First-principles data

Q: What does PBEsol give for rhombohedral MgHg3S2Te2 [R3m] (under biaxial strain of -1% in the (0001) plane)?
A: The lowest zone-centre optic mode frequency (negative when imaginary) is 16.90 cm-1.

Task: estimate the LDA result for VCuAl [I4mm] (on the lattice of TaCuAl).
Answer: mean density of states in a window of roughly ±0.2 eV centred on EF 0.645 states/eV per atom and mean Fermi velocity ⟨vF⟩ 2.984 10⁵ m/s

Task: estimate the LDA result for tetragonal TaNbW3 [I4mm].
Answer: V/N 16 Å^3/atom

Q: What does OFR2 give for orthorhombic Ba2Cu3S5 [Cmmm]?
A: The V/N is 23 Å^3/atom.

Task: estimate the mBJ result for tetragonal Al4C2SSe [I-4].
Answer: me* 0.35 mₑ

Task: estimate the HSE12s result for 1T-VSe2 (+2% uniaxial deformation along [0001], cell otherwise fixed).
Answer: maximum spin magnetic moment on a single atom 1.796 μB

Q: What does PET-OMAD-S (machine-learned potential) give for cubic CdY2Ag [Fm-3m] (remark: without LO-TO splitting)?
A: The top zone-centre optical mode is 148 cm-1.

Task: estimate the r²SCAN result for tetragonal ZnHfN2 [I-42d] (+2.4% (001) biaxial strain, out-of-plane dimension fixed) (remark: without LO-TO splitting).
Answer: top zone-centre optical mode 729 cm-1

Task: estimate the r²SCAN result for In3AlNP3 [Cm] (+1.8% shear strain between [001] and [010]).
Answer: strain energy 0.880 meV/atom and shear stress component 0.746 GPa

Task: estimate the r²SCAN result for tetragonal MgYScPd2 [I-4m2].
Answer: V/N 21 Å^3/atom

Q: What does HSE06 give for orthorhombic Mn3Co5RuBi3 [Imm2]?
A: The calculated bandgap energy is 0.0 eV.

Q: What does r²SCAN give for monoclinic Ge2BiSbSe5 [Cm] (remark: without LO-TO splitting)?
A: The top zone-centre optical mode is 207 cm-1.

Q: What does PBEsol give for 2H-AgAlO2 (uniaxially strained by +3% along [0001]) (remark: without LO-TO splitting)?
A: The top zone-centre optical mode is 758 cm-1.
Measurements on unstrained AgAlO2 (3-layer polytype, R-3m) find a highest zone-centre phonon of 711 cm⁻¹ (powder, Raman).

Q: What does PBEsol give for rhombohedral Ti2GaN [R-3m] (under +2.25% shear between [1-100] and [0001])?
A: The mean density of states in a window of roughly ±0.2 eV centred on EF is 0.423 states/eV per atom, the mean Fermi velocity ⟨vF⟩ is 3.330 10⁵ m/s, the strain energy is 2.094 meV/atom and the shear stress component is 2.400 GPa.

Task: estimate the r²SCAN result for trigonal Sc2HfIr2 [P-3m1] (uniaxially strained by +2.25% along [11-20]).
Answer: lowest zone-centre optic mode frequency (negative when imaginary) 116.3 cm-1

Task: estimate the HSE06 result for trigonal Al4P3Sb [P3m1] (in the Ga4P3Sb lattice).
Answer: calculated bandgap energy 0.9 eV